Calculated properties

Q: What does PBE give for B31 NiSi (remark: doubtful: it includes the strain energy of another functional's geometry)?
A: The heat of formation is -0.49 eV/atom.
As measured, it has a formation enthalpy of -86.3 kJ/mol, or -0.447 eV/atom.

Task: estimate the PET-OMat-S (machine-learned potential) result for Ta2WPtSi2Ge2 (Pm).
Answer: mean atomic volume 15.8 Å3/atom

Q: What does LDA give for Ga3Al9O17N (P1)?
A: The computed largest spacing between adjacent energy levels near the Fermi level is 2.783 eV and the computed highest occupied to lowest unoccupied eigenvalue gap is 0.885 eV.

Q: What does rSCAN give for a sheet of Hf2SnS6 (C2/m) (1 layer)?
A: The VBM depth below vacuum is 6.96 eV.

Task: estimate the PBE result for Ga4AlSbAs4 (Cm).
Answer: mean atomic volume 25.0 Å3/atom

Q: What does PBE give for H_i^× in barium silver selenide BaAg2Se2 (I4/mmm) (25-site supercell)?
A: The maximum host-atom displacement is 0.287 Å.

Q: What does SevenNet-l3i5 (machine-learned potential) give for V_Se^× in strontium selenide SrSe (I4/mmm) (biaxially strained by +3% in the (001) plane, supercell of 32 atoms, strontium-rich)?
A: The formation enthalpy is -0.43 eV.

Task: estimate the PBEsol result for a (10-10) slab of scandium gallium nitride Sc2GaN3 (P-3m1) (5.4 Å thick).
Answer: VBM depth below vacuum 5.24 eV

Q: What does WC give for a neutral Au vacancy in L12 AuCu3 (Pm-3m) (32-atom cell, Cu-rich) (remark: doubtful: it includes the strain energy of another functional's geometry)?
A: The formation enthalpy is 1.88 eV.

Task: estimate the vdW-DF2 result for S_F (site 3 of 3) in Ba2HF3 (R3m) (substituted fraction x = 1/12) (remark: doubtful: it includes the strain energy of another functional's geometry).
Answer: energy of substitution 6.21 eV

Task: estimate the PBE result for the (100) PdNiGeSi surface (Pmn21) (3.5 Å thick).
Answer: γ_surf 1.14 J/m^2

Task: estimate the PBE result for a (110) slab of lanthanum platinum germanide LaPtGe (I41md) (4.5 Å thick).
Answer: DOS within ~0.2 eV of E_F 0.503 states/eV per atom

Q: What does PBE+D3 give for the (110) surface of ZnTe (F-43m) (8.7 Å film) (remark: doubtful: it includes the strain energy of another functional's geometry)?
A: The γ_surf is 0.42 J/m^2.
As measured, it has a surface energy of 0.56 J/m² ((110) face, fracture energy, fracture experiments).

Q: What does PET-MAD-S 1.6 (machine-learned potential) give for the (010) surface of Ga3AsBi2 (Imm2) (19.4 Å film)?
A: The γ_surf is 0.36 J/m^2.

Task: estimate the HSE06 result for TiCrCN (R3m) (remark: not the ground state).
Answer: computed band-gap energy 0.00 eV

Task: estimate the PBE result for a (11-20) slab of magnesium cadmium zinc oxide Mg2CdZnO4 (P3m1) (5.1 Å thick).
Answer: γ_surf 0.98 J/m^2

Task: estimate the r2SCAN result for the (001) rock-salt NbC surface (Fm-3m) (4.5 Å thick).
Answer: DOS within ~0.2 eV of E_F 0.335 states/eV per atom

Task: estimate the PBE result for V3Mn intermetallic (Cmmm).
Answer: a-axis length 2.928 Å, b-axis length 4.245 Å, c 8.143 Å, mass density 6.819 g/cc, avg. NN distance r_NN 2.462 Å and minimum interatomic distance 2.423 Å

Task: estimate the PBE result for the (001) B20 RuSi surface (9.5 Å thick).
Answer: γ_surf 2.11 J/m^2

Task: estimate the PBE result for the (11-20) GaAlAsSb surface (P3m1) (6.2 Å thick).
Answer: CBM depth below vacuum 4.60 eV

Q: What does HSE06@PBE give for a (001) slab of zinc tin oxide ZnSnO3 (C2/m) (12.0 Å thick)?
A: The VBM depth below vacuum is 9.03 eV.

Task: estimate the r2SCAN+rVV10 result for As_Bi (site 1 of 2) in bismuth selenide Bi3Se4 (R-3m) (substituted fraction x = 1/12).
Answer: DOS within ~0.4 eV of E_F 0.329 states/eV per atom

Task: estimate the PBEsol+D3(BJ) result for AlIn2GaAs3P (Cm).
Answer: mean atomic volume 24.0 Å3/atom

Q: What does PBEsol give for As_C (site 5 of 6) in TaSiC2 (P3m1) (substituted fraction x = 1/18)?
A: The a-axis length is 3.218 Å, the c is 16.71 Å, the average of the 4 shortest interatomic distances from the doping site is 2.452 Å and the change in cell volume per atom is 2.703 %.